First-principles data

formula  symmetry  case  functional  mean atomic volume [Å³ per atom]  observed
SnSiO4  P21, no. 4  +1.6% isotropic strain within the (100) plane  rigid-ion Morse (force field)  19  -
zirconium germanate  I-4m2, no. 119  +4.5% isotropic strain within the (110) plane  PBEsol+D3(BJ)-ATM  13  unstrained ZrGeO4 (I41/a): volume = 10.41 Å³/atom (diffraction)
PtHfSi2  Pmc21, no. 26  -2.4% isotropic strain within the (010) plane  PET-OMat-S (machine-learned potential)  16  -
Cu2Mg  Fd-3m, no. 227  at 20 GPa  DFT (PBE)  13  Cu2Mg (Fd-3m) at ambient pressure: volume = 14.42 Å³/atom (diffraction)
Zn2ScSe3F  P-6m2, no. 187  -  r2SCAN meta-GGA  18  -
AlRuTaTi  F-43m, no. 216  at 2 GPa  MACE-MPA-0 (machine-learned potential)  16  -
MoTaS4  P-6m2, no. 187  -  PBE+D3(BJ)  18  -
VWB2  Pmm2, no. 25  -  DFT (PBE)  11  -
Pt3TaS2Se6  Pm, no. 6  -2% isotropic strain within the (010) plane  PBE+D3(BJ)  20  -
BiFeO3  R3m  -  DFT (PBEsol)  12  BiFeO3 (R3c): volume = 12.46 Å³/atom (298 K, diffraction)
cubic perovskite lanthanum manganite  -  at 2 GPa  DFT (PBE)  12  LaMnO3 (Pnma) at ambient pressure: volume = 12.24 Å³/atom (298 K, diffraction)
MoW  Cmmm, no. 65  -  PW91  16  -